Simulation summary

Q: What does the RPA on formation and cohesion (on r2SCAN's orbitals) give for TiNb12Al3 [Pmmm] (remark: from hcp Ti)?
A: The formation energy by the RPA is -0.16 eV per atom.

Q: What does r2SCAN+U give for ScWO4 [P2/c]?
A: The net moment is 0.0 μB per atom.

Q: What does r²SCAN give for the (111) surface of MnAl6 [Cmcm]?
A: The surface energy is 1.2 J/m².

Task: estimate the r²SCAN result for Sr2CuNiN2 [Pmmm].
Answer: computed band gap 0.0 eV

Task: estimate the r²SCAN result for Hf2MoIn [Fm-3m].
Answer: shear modulus 43 GPa and Young's modulus 119 GPa

Task: estimate the r²SCAN result for Sr3Ni2O5 [Cmcm] (no spin).
Answer: computed least direct gap 0.64 eV

Q: What does r²SCAN give for PdPt2Zn8 [Immm]?
A: The net moment is 0.0 μB per atom.

Q: What does HSE06 give for GaAl2N3 [Cmc21]?
A: The computed band gap is 4.8 eV.
Experimentally, GaAl2N3 (alloy, P63mc) has a band gap of 4.87 eV (film, optical transmittance and reflectance).